Formula & Symmetry & Case & Method & Remark & Result & experiment \\
\hline
brookite TiO2 & Pbca & - & DFT (PBEsol) & - & mean electron effective mass 1.44 electron masses & TiO2 (anatase, I41/amd): electron mass 1 m_e (smallest effective mass, slightly oxygen-deficient) \\
CsGeSbBr$_6$ & P312 & - & DFT (PBEsol) & - & volume 40 Å³ per atom & - \\
beta-BiNbO$_4$ & - & (010)-plane biaxial strain: -1% & DFT (PBEsol) & - & volume 13 Å³ per atom & unstrained BiNbO4 (P-1): volume 13.55 Å³/atom (diffraction) \\
NbW$_7$ & P4/mmm & external pressure of 16 GPa & DFT (r2SCAN) & - & density of states within about 0.2 eV of the Fermi level 0.336 states/eV per atom & - \\
Hf3ZrS5Te3 & P3m1 & +0.8% biaxial strain in the (0001) plane & sX-LDA & - & calculated band gap 0.0 eV & - \\
Cd$_3$Zn$_2$STe$_4$ & Cm & - & PET-OMat-S (machine-learned potential) & - & shear modulus (Hill average) 17.30 GPa; Young's modulus (Hill average) 45.34 GPa; Poisson's ratio (Hill average) 0.310; longitudinal speed of sound in a polycrystal 3.425 km/s; transverse speed of sound in a polycrystal 1.796 km/s; elastic Debye temperature 189.8 K & - \\
Cs$_2$YbBrCl$_3$ & Cmcm & - & MACE-MPA-0 (machine-learned potential) & - & shear modulus (Hill average) 9.74 GPa; Young's modulus (Hill average) 24.23 GPa; highest zone-centre vibration of the computed cell 248.4 cm⁻¹; energy relative to the Immm order -27.95 meV/atom; Poisson's ratio (Hill average) 0.244; longitudinal speed of sound in a polycrystal 2.716 km/s & - \\
Mo$_2$Sn$_3$Se$_{10}$ & C2/m & - & DFT (LDA) & doubtful: it includes the strain energy of another functional's geometry & formation energy -0.3 eV per atom & - \\
Cs$_2$CuAuCl$_6$ & I4/mmm & - & hybrid DFT (HSE06) & - & calculated band gap 1.5 eV & - \\
H4Hg2As2BrCl & Pmm2 & - & SCAN+rVV10 & - & calculated band gap 2.1 eV & - \\
RhMn$_3$Ag$_2$ & Pm & - & DFT (r2SCAN) & - & calculated band gap 0.0 eV & - \\
AgAlSiTe4 & I-4 & - & LAK & - & formation energy -0.3 eV per atom & - \\